[revTPSS] trigonal Mg₃Sb₂, at p = 2 GPa: average volume per atom = 25 Å3/atom [experiment: Mg3Sb2 (P-3m1) at ambient pressure: volume = 26.18 Å³/atom (diffraction)]
[PBEsol] rutile-type IrO₂, at p = 3 GPa: average volume per atom = 10 Å3/atom [experiment: IrO2 (P42/mnm) at ambient pressure: volume = 10.68 Å³/atom (diffraction)]